Computed values

crystal & space group & case & expt. & functional & remark & result \\
\hline
Co (cobalt metal) & Fm-3m & - & Young's modulus = 199.7 GPa (β (fcc), 298 K), C11 = 225 GPa (298 K), C12 = 160 GPa (298 K); Co (P63/mmc): shear modulus = 76.532 GPa & PBEsol & - & density of states within about 0.4 eV of the Fermi level 1.141 states/eV per atom; spin polarisation near the Fermi level -61.41 %; shear modulus (Hill average) 110.0 GPa; Young's modulus (Hill average) 285.0 GPa; elastic constant C11 317.5 GPa; elastic constant C12 189.3 GPa \\
Na$_3$AgIn$_2$ & Fd-3m & neutral In vacancy (VIn), 24-atom supercell & - & PBEsol & - & density of states within about 0.4 eV of the Fermi level 0.387 states/eV per atom \\
WReO$_6$ & P4/mmm & Nb dopant on a Re site (NbRe), sublattice concentration 1/4 & - & PBEsol & - & density of states within about 0.4 eV of the Fermi level 0.121 states/eV per atom \\
Co3Ag3Sb2 & P4mm & Sn substituting for Sb (13-fold site), 25% Sn & - & optB88-vdW & - & density of states within about 0.4 eV of the Fermi level 0.913 states/eV per atom; spin polarisation near the Fermi level -38.38 %; net spin moment of the cell 6.698 μB; largest spin moment on one atom 1.453 μB \\
Zr$_2$TaC & P6$_3$/mmc & O dopant on a C site (OC), O doping level: 25% & - & r2SCAN & - & density of states within about 0.4 eV of the Fermi level 0.761 states/eV per atom \\
HfRuP & P31m & neutral O at an interstitial site ($\mathrm{O_{i}}$), 27-atom supercell & - & r2SCAN & - & density of states within about 0.4 eV of the Fermi level 0.383 states/eV per atom \\
TiTaSi$_2$ & Immm & As dopant on a Si site (AsSi), biaxially strained by +1% in the ordered crystal's own (010) plane, 1 out of 16 & - & PBE & - & density of states within about 0.4 eV of the Fermi level 0.518 states/eV per atom \\
NbB$_2$ (niobium diboride) & Cmmm & - & - & PBEsol & - & density of states within about 0.4 eV of the Fermi level 0.322 states/eV per atom; Drude plasma energy (mean over directions) 8.509 eV; resistivity times mean free path, ρλ (mean over directions) 6.034 10⁻¹⁶ Ω m² \\
WMoN2 & P3m1 & In substituting for Mo (site 2 of 2), 25% In & - & PBE & - & density of states within about 0.4 eV of the Fermi level 0.285 states/eV per atom \\
Zr$_3$NbN$_4$ & Cmmm & neutral N vacancy (VN) (next to 1 Nb and 5 Zr), 32-atom supercell & - & r2SCAN+rVV10 & - & density of states within about 0.4 eV of the Fermi level 0.344 states/eV per atom \\
Si2GeC & P-4m2 & - & - & PBE+D2 & - & density of states within about 0.4 eV of the Fermi level 0.168 states/eV per atom \\
TiCrCo$_4$ & F-43m & Ta dopant on a Ti site (TaTi), sublattice concentration 1/4 & - & PBE & - & density of states within about 0.4 eV of the Fermi level 1.479 states/eV per atom; spin polarisation near the Fermi level -11.66 %; net spin moment of the cell 26.84 μB; largest spin moment on one atom 2.603 μB \\
ordered W$_{0.75}$Mo$_{0.25}$B$_2$ & P3m1 & - & - & PBE & doubtful: the average over energy may be far from the value at the Fermi level itself, and can even change the other way & density of states within about 0.4 eV of the Fermi level 0.273 states/eV per atom \\
IrPdGe & P4/nmm & neutral Pd vacancy, 24-atom cell & - & RPBE & doubtful: the average over energy may be far from the value at the Fermi level itself, and can even change the other way & density of states within about 0.4 eV of the Fermi level 0.663 states/eV per atom \\
Si$_4$CGe$_3$ & Cm & neutral Cu at an interstitial site ($\mathrm{Cu_{i}}$), 32-atom supercell & - & r2SCAN & doubtful & density of states within about 0.4 eV of the Fermi level 0.114 states/eV per atom \\
TaNbCN & P3m1 & - & - & PBEsol & - & density of states within about 0.4 eV of the Fermi level 0.561 states/eV per atom \\
Sc2SeTe2 & P-6m2 & neutral Sc interstitial, 35-atom cell & - & LDA & doubtful & density of states within about 0.4 eV of the Fermi level 0.415 states/eV per atom \\
CoAgCu$_2$Al$_6$ & P3m1 & - & - & PBEsol & - & density of states within about 0.4 eV of the Fermi level 0.224 states/eV per atom \\
Ti$_4$Nb$_3$Al$_9$ & P4/mmm & - & - & PBEsol & - & density of states within about 0.4 eV of the Fermi level 0.640 states/eV per atom \\
YCu2 & Imma & - & - & LDA & - & density of states within about 0.4 eV of the Fermi level 0.632 states/eV per atom \\
NbMoN2 & P-6m2 & neutral Mo vacancy, 36-atom cell & - & PBEsol & - & density of states within about 0.4 eV of the Fermi level 0.222 states/eV per atom \\
ordered Sn$_{0.4}$Si$_{0.6}$ & R3m & - & - & PBEsol & - & density of states within about 0.4 eV of the Fermi level 0.061 states/eV per atom \\
MoAl12 & Im-3 & neutral B interstitial, 26-atom cell & - & PBE & - & density of states within about 0.4 eV of the Fermi level 0.297 states/eV per atom \\
YSc$_2$Sb$_3$ & Immm & - & - & PBE & - & density of states within about 0.4 eV of the Fermi level 0.199 states/eV per atom; Drude plasma energy (mean over directions) 2.711 eV; resistivity times mean free path, ρλ (mean over directions) 45.42 10⁻¹⁶ Ω m²; energy of mixing from YSb and ScSb in the Fm-3m structure 15.79 meV/atom \\
TaVB$_4$ & Immm & - & - & revPBE & - & density of states within about 0.4 eV of the Fermi level 0.388 states/eV per atom \\
NbVN$_2$ & P-6 & neutral Nb antisite on the vanadium site ($\mathrm{Nb_{V}}$) (site 2 of 3), 36-atom supercell & - & PBEsol & - & density of states within about 0.4 eV of the Fermi level 0.173 states/eV per atom \\
LiFeP & P4/nmm & Sb substituting for P, 25% Sb & - & r2SCAN & - & density of states within about 0.4 eV of the Fermi level 0.492 states/eV per atom \\
TaW$_3$S$_6$Te$_2$ & P3m1 & - & - & PBE & doubtful & density of states within about 0.4 eV of the Fermi level 0.245 states/eV per atom \\
α-NiS & P63/mmc & - & - & r2SCAN & - & density of states within about 0.4 eV of the Fermi level 0.676 states/eV per atom \\
Si5C4Ge & Cm & N substituting for C (site 3 of 4), 1 in 12 & - & r2SCAN & - & density of states within about 0.4 eV of the Fermi level 0.128 states/eV per atom \\
TiSnSe & P3m1 & In substituting for Sn, 11.1% In & - & PBE & - & density of states within about 0.4 eV of the Fermi level 0.622 states/eV per atom \\
PtCoO$_2$ & R-3m & - & - & r2SCAN+rVV10 & - & density of states within about 0.4 eV of the Fermi level 0.171 states/eV per atom \\